DFT results

r2SCAN+rVV10 gives hexagonal La$_3$BaSe$_4$ (P6$_3$/mmc, hexagonal) a ΔE$_f$ of -2.28 eV per atom.
revTPSS predicts that orthorhombic V$_4$C$_3$ (Cmmm, orthorhombic) has a ΔE$_f$ of -0.58 eV per atom.
r²SCAN gives orthorhombic Zn$_2$CdO$_3$ (Cmc2$_1$, orthorhombic) a ΔE$_f$ of -1.49 eV per atom.
r2SCAN+rVV10 gives CsBaI3 (Pnma) a ΔE$_f$ of -1.97 eV per atom.
r²SCAN predicts that tetragonal Nb$_3$B$_2$ (P4/mbm, tetragonal) (spin polarisation off) has a ΔE$_f$ of -0.71 eV per atom.
r²SCAN gives tetragonal SnTi$_2$CaO$_6$ (I4mm, tetragonal) a ΔE$_f$ of -2.92 eV per atom.
r²SCAN predicts that K3SnO3(NH2) (P-1) has a ΔE$_f$ of -1.22 eV per atom.
r2SCANh predicts that ilmenite-type MnSnO3 (R-3) has a ΔE$_f$ of -1.93 eV per atom.
r2SCAN+D4 predicts that rhombohedral Ir$_2$La$_4$Cl (R$\bar{3}$m, rhombohedral) has a ΔE$_f$ of -1.14 eV per atom.
r²SCAN gives orthorhombic Fe$_5$ZrSi$_3$ (Pnma, orthorhombic) a ΔE$_f$ of -0.39 eV per atom.
r2SCAN+rVV10 predicts that monoclinic Th$_3$AsTe$_3$ (P2$_1$/m, monoclinic) has a ΔE$_f$ of -1.43 eV per atom.
r2SCAN+rVV10 predicts that cubic Al$_2$ZnSe$_4$ (Fd$\bar{3}$m, cubic) has a ΔE$_f$ of -0.95 eV per atom.
r²SCAN gives tetragonal TcTa$_2$ (I4/mmm, tetragonal) a ΔE$_f$ of -0.45 eV per atom.
r²SCAN gives triclinic In$_8$Mg$_7$CuF$_{40}$ (P$\bar{1}$, triclinic) a ΔE$_f$ of -3.12 eV per atom.
r2SCAN+rVV10 predicts that BaGeTeO6 (P-6c2) has a ΔE$_f$ of -2.02 eV per atom.
r²SCAN gives monoclinic Sc$_{31}$LaSr$_{16}$O$_{64}$ (Cm, monoclinic) a ΔE$_f$ of -3.60 eV per atom.
r2SCAN+rVV10 gives monoclinic SnAu$_4$ (C2/m, monoclinic) a ΔE$_f$ of -0.01 eV per atom.
r²SCAN gives hexagonal InPtLaH$_2$ (P6$_3$/mmc, hexagonal) a ΔE$_f$ of -0.77 eV per atom.
r²SCAN gives α-Cd3P2 (P42/nmc) a ΔE$_f$ of -0.15 eV per atom. As measured, it has a formation enthalpy of -120 kJ/mol (298 K, thermochemical tables).
r²SCAN gives hexagonal Zn$_3$Cu$_2$Sr (P6/mmm, hexagonal) a ΔE$_f$ of -0.18 eV per atom.
r²SCAN gives ζ-Ti$_4$N$_3$ a ΔE$_f$ of -1.75 eV per atom.
r²SCAN predicts that MnGe2Se4 (R-3m) has a ΔE$_f$ of -0.41 eV per atom.
r2SCAN+rVV10 predicts that monoclinic Th$_4$Ge$_3$N$_2$ (C2/m, monoclinic) has a ΔE$_f$ of -1.26 eV per atom.
r²SCAN gives CaAu3Sn2 (Pnma) a ΔE$_f$ of -0.41 eV per atom.
r²SCAN predicts that Tl (Fm-3m) (no spin) has a ΔE$_f$ of 0.02 eV per atom.
r²SCAN gives cubic Al$_{16}$Co$_8$O (F$\bar{4}$3m, cubic) (spin polarisation off) a ΔE$_f$ of -0.34 eV per atom.
r²SCAN predicts that YPt3Al2 (P63/mmc) has a ΔE$_f$ of -1.26 eV per atom.
r²SCAN predicts that orthorhombic Cu$_4$LaSr (Pmmm, orthorhombic) has a ΔE$_f$ of -0.10 eV per atom.
r²SCAN gives ScSnTe3 (P21/m) a ΔE$_f$ of -0.79 eV per atom.
r²SCAN gives orthorhombic CdCa$_2$Te$_3$ (Pnma, orthorhombic) a ΔE$_f$ of -1.31 eV per atom.
r²SCAN gives perovskite TiYO$_3$ (Pnma, orthorhombic) a ΔE$_f$ of -3.53 eV per atom.
r²SCAN predicts that tetragonal Nb$_4$ScC$_4$ (I4/m, tetragonal) has a ΔE$_f$ of -0.74 eV per atom.